DFT results

1. BaSiSe<sub>3</sub> (C2/m, No. 12): HSE06 average bond length from Si to its 4 closest atoms 2.267 Å
2. CsSbCl<sub>6</sub> (R-3, No. 148), +2.4% equibiaxial strain in (0001): mBEEF strain energy per atom 1.664 meV per atom, mean in-plane normal stress in the tension-positive convention 0.471 GPa
3. K<sub>4</sub>H<sub>3</sub>Br (Pmmm, No. 47): PET-MAD-S 1.6 (machine-learned potential) volume 27 Å³ per atom
4. Al<sub>3</sub>Ga<sub>2</sub>N<sub>5</sub> (R3m, No. 160): GGA-PBEsol electron effective mass m* 0.24 mₑ
5. Sn4GeTe5 (I4): HSE06 volume 31 Å³ per atom
6. W<sub>2</sub>S<sub>3</sub>Te (Pm, No. 6): HSE06+D3(BJ) formation energy -0.8 eV per atom
7. SbFeO3 (Pm): HSEsol (remark: not the ground state) net magnetic moment μ 1.0 μB per atom
8. PbIn<sub>2</sub>CdAs<sub>4</sub> (I-42m, No. 121): SG4 formation energy 0.0 eV per atom
9. Ge<sub>2</sub>Se<sub>3</sub>S (Fmm2, No. 42): HSE06 volume 22 Å³ per atom
10. Cd<sub>4</sub>SeSPo<sub>2</sub> (I-4, No. 82): GGA-PBEsol computed band gap 0.0 eV
11. Be<sub>4</sub>Mg<sub>2</sub>SeS<sub>5</sub> (P1, No. 1): HSE06 computed band gap 3.9 eV
12. lithium niobate-type TiMgO<sub>3</sub>, -1% equibiaxial strain in (10-10): r²SCAN computed E<sub>g</sub> (direct) 4.052 eV; vs experiment: unstrained TiMgO3 (R-3): band gap = 3.7 eV (298 K)
13. MgZr3 (Pmmn): GGA-PBEsol computed band gap 0.0 eV
14. KCsSeF<sub>6</sub> (P312, No. 149): r2SCAN0 computed band gap 6.8 eV
15. A15 PtNb<sub>3</sub>: r²SCAN mass density 11.38 g/cm^3, mean NN distance 2.662 Å, cell length a 5.172 Å, ⟨d<sub>NN</sub>⟩ (Nb site, 14-fold coordination) 3.005 Å; vs experiment: density = 11.5 g/cm³, a = 5.155 Å
16. Cs3HF2 (P-3m1): LDA lowest q = 0 optical phonon frequency ν<sub>opt</sub> (minus sign if imaginary) 41.26 cm⁻¹
17. AlIn<sub>4</sub>AsSb<sub>4</sub> (R3m, No. 160): r²SCAN (remark: without LO-TO splitting) top zone-centre optical mode 306 cm⁻¹
18. Ga<sub>3</sub>AsSb<sub>2</sub> (Pmm2, No. 25): GGA-PBEsol lowest q = 0 optical phonon frequency ν<sub>opt</sub> (minus sign if imaginary) 43.99 cm⁻¹, average lattice thermal conductivity at 300 K 16.08 W/(m·K), directionally averaged lattice thermal conductivity at 300 K without isotope scattering 16.31 W/(m·K)
19. Al<sub>4</sub>PAs<sub>2</sub>Sb (P-42m, No. 111), +1.2% [110] uniaxial strain: LDA computed band gap 0.5 eV
20. RuMoTi<sub>2</sub> (Fm-3m, No. 225): PET-OMAD-S (machine-learned potential) bulk modulus B<sub>0</sub> 187 GPa
21. Ni<sub>3</sub>Y<sub>2</sub>P<sub>4</sub> (P-4m2, No. 115): GGA-PBEsol bulk resistivity at room temperature 29 μΩ-cm
22. Ti<sub>4</sub>C<sub>2</sub>AsP (P-6m2, No. 187): GGA-PBEsol (remark: without LO-TO splitting) top zone-centre optical mode 596 cm⁻¹
23. NiAs-type ScTe (P63/mmc), -1% uniaxial strain along [1-100]: HISS D(E) averaged from about 0.2 eV below to about 0.2 eV above E<sub>F</sub> 0.457 states/eV per atom, mean magnitude of the group velocity on the Fermi surface 5.097 10⁵ m/s, strain energy per atom 0.584 meV per atom, stress along the uniaxial loading direction (positive for tension) -0.729 GPa
24. GaHfAs (P4/nmm, No. 129): PET-OMat-S (machine-learned potential) bulk modulus B<sub>0</sub> 94 GPa
25. Si<sub>7</sub>C (Pm, No. 6): LDA D(E) averaged from about 0.2 eV below to about 0.2 eV above E<sub>F</sub> 0.082 states/eV per atom
26. AgYLaSc (P4mm, No. 99): PET-OMat-S (machine-learned potential) single-crystal elastic constant C44 30.53 GPa, polycrystalline Poisson's ratio ν (Hill average) 0.289, isotropic aggregate V<sub>P</sub> 3.282 km/s, transverse sound velocity v<sub>t</sub> of the polycrystalline aggregate 1.788 km/s, θ<sub>D</sub> from the mean sound velocity 197.1 K
27. Ru<sub>3</sub>NbTa (Cmcm, No. 63): r²SCAN average bond length from Nb to its 8 closest atoms 2.685 Å
28. Ga<sub>3</sub>Cu<sub>2</sub>Sr (P6/mmm, No. 191): r²SCAN mass density 6.688 g/cm^3, mean NN distance 2.672 Å, cell length a 5.463 Å, c 4.072 Å, ⟨d<sub>NN</sub>⟩ (Cu site, 6-fold coordination) 2.575 Å
29. TiS (Pnma), on the lattice of TiSe: PBEsol+DMFT computed band gap 0.0 eV
30. Nb<sub>2</sub>W<sub>4</sub>C<sub>3</sub>Si<sub>3</sub> (P3m1, No. 156): GGA-PBEsol lowest q = 0 optical phonon frequency ν<sub>opt</sub> (minus sign if imaginary) 59.53 cm⁻¹, phonon-limited basal-plane resistivity at 300 K 68.27 μΩ-cm, phonon resistivity ρ<sub>ph</sub> parallel to c at T = 300 K 491.8 μΩ-cm, dimensionless electron–phonon coupling λ<sub>el</sub>-ph 0.531, electron mean free path at 300 K 2.474 nm
31. AlSc<sub>2</sub>N<sub>3</sub> (Immm, No. 71): r²SCAN G<sub>H</sub> 162.9 GPa, VRH Young's modulus 393.5 GPa, polycrystalline Poisson's ratio ν (Hill average) 0.208, isotropic aggregate V<sub>P</sub> 10.26 km/s, transverse sound velocity v<sub>t</sub> of the polycrystalline aggregate 6.230 km/s
32. Pt<sub>4</sub>Mo (I4/m, No. 87), -0.5% equibiaxial strain in (001): r²SCAN strain component in the direction normal to (001) 0.552 %